compound; space group; case; method; remark; calculated band gap [eV]; lab value
WMoS4; R3m; +0.75% uniaxial strain along [1-100]; GFN1-xTB (tight binding); doubtful: it relaxed to a cell whose proportions differ from the given one's by over 8%; 0.89; Mo0.5W0.5S2 (R3m): optical gap = 1.87 eV (nanostructure, 1 layer, 295 K, reflectance contrast)
tetragonal Sn₄PbS₅; I4/mmm; fixed PbSn₄Se₅ cell; HSE; -; 0.35; -
GaB3N2Sb2; P3m1; -; PBE0; -; 0.00; -
orthorhombic GaIn₂N₂Sb; Imm2; -; HSEsol; -; 0.00; -
hexagonal AlB₅N₆; P6̄2m; -; r²SCAN; -; 4.45; -
Y2GeSiO7; Pm; -2% biaxial strain in the (001) plane; HSE06@PBE; -; 6.00; -
ZnTe; P63mc; +1.5% uniaxial strain along [11-20], other dimensions held; HSE06@PBE; -; 2.15; unstrained ZnTe (F-43m): band gap = 2.26 eV (bulk)
AlBN2; P3m1; -0.8% biaxial strain in the (0001) plane; GGA-PBEsol; -; 3.90; -
tetragonal dihafnium nitride (Hf₂N); P4₂/mnm; at p = 4 GPa; optB88-vdW; -; 0.00; -
hexagonal SnZnTi₆; P6̄m2; +1% (112̄0) biaxial strain, out-of-plane dimension fixed; HSE; -; 0.00; -
tetragonal BST50 (BaSrTi₂O₆); P4mm; -; RPBE; -; 1.80; Ba0.5Sr0.5TiO3 (alloy, Pm-3m): optical gap = 3.96 eV (film)
Sn5Ge3O8; Cm; -; HSE06@PBE; doubtful: the cell's symmetry or starting geometry may have kept it from a lower structure; 2.14; -
rhombohedral AlGaO₃; R32; [0001] axis strained by +3.6%, remaining dimensions unchanged; HSE06@PBE; -; 5.08; AlGaO3 (alloy, R-3c): band gap = 6.45 eV (film, XPS energy-loss onset)
tetragonal TiZrCd₂O₄S₂; I4mm; -; HSE; -; 1.91; -
trigonal Hf₃S₃Te₂Se; P31m; -; rev-vdW-DF2; -; 0.00; -
monoclinic In₂Cu₂S₃Se; C2; fixed Cu₂Ga₂S₃Se cell; MS2; -; 0.47; CuInS1.5Se0.5 (alloy, I-42d): band gap = 1.3 eV (film, spray pyrolysis)
tetragonal Zn₂SSe; P4̄m2; -1% biaxial strain parallel to (001); HSE06@PBE; -; 2.52; -
trigonal In₂PAs; P3m1; -; PBE0; -; 1.24; -
1T-SnSSe; -; at p = 1.5 GPa; PBE0@PBE; -; 1.93; SnSSe (alloy, P-3m1): band gap = 1.59 eV (nanostructure, diffuse reflectance)
orthorhombic Sn₂PbBaO₆; Amm2; +3% biaxial strain parallel to (001); optB88-vdW; doubtful: the gap is so narrow that the bands may be crossed or inverted; 0.02; -
zincblende beryllium sulfide; -; -; GW (G₀W₀@PBE); -; 4.49; band gap = 5.5 eV
hexagonal Ag₃Au₃Sb₂; P6̄m2; -; LAK; -; 0.00; -
monoclinic PdCs₂I₂F₄; C2/m; -; HSE06@PBE; doubtful: the cell may not be fully relaxed; 1.30; -
monoclinic ZrHfSrBaO₆; P2/m; at p = 8 GPa; HSE06@PBE; -; 5.24; -
monoclinic AlYInN₃; P2₁; -; RPBE; -; 2.14; -
orthorhombic lead zirconate (PbZrO₃); Amm2; -3% biaxial strain parallel to (001); GGA-PBE; -; 2.73; -
hexagonal nickel nitride; -; -; HSE; -; 0.00; -
trigonal GeHf₃O₈; P3; -; HSE06@PBE; -; 6.20; -
hexagonal zinc sulfide (ZnS); P6₄22; -; GW (G₀W₀@PBE); -; 2.67; ZnS (zincblende, F-43m): band gap = 3.68 eV (300 K)
monoclinic barium carbonate (BaCO₃); C2/m; -; HSE06@PBE; -; 6.14; -
orthorhombic TiZrN; Pmn2₁; -; RPBE; -; 0.00; -
orthorhombic NaPAsI; Pmm2; fixed AgPAsI cell; HSEsol; -; 0.00; -